Calculated properties

At the PBEsol level, Ca4PCl5 in C2/m shows a volume of 26.7 Å³ per atom. Measurements on SrAl2O4 (P21) find a volume of 13.71 Å³/atom (diffraction). According to r²SCAN, strontium monoaluminate in Pnma, orthorhombic has a volume of 10.2 Å³ per atom. According to PBEsol, BeGaAlSe4 in I-4, tetragonal (+0.8% isotropic strain within the (001) plane) has a volume of 22.1 Å³ per atom. Experiment gives ScVO4 (I41/amd) a volume of 11.79 Å³/atom (296 K, diffraction). At the PET-OMAD-S (machine-learned potential) level, scandium orthovanadate in Cmcm, orthorhombic shows a volume of 12.9 Å³ per atom. According to revTPSS, Ag3AuTeSe in R3, rhombohedral (+0.8% isotropic strain within the (0001) plane) has a volume of 23.4 Å³ per atom. According to rVV10, TlCuTe in P4/nmm, tetragonal has a volume of 27.1 Å³ per atom. At the PBEsol+SOC level, MgHfSe3 in R-3, rhombohedral shows a volume of 23.4 Å³ per atom. At the r²SCAN level, MgCdHg2Se4 in I-42m (-0.8% uniaxial strain along [100]) shows a volume of 28.5 Å³ per atom.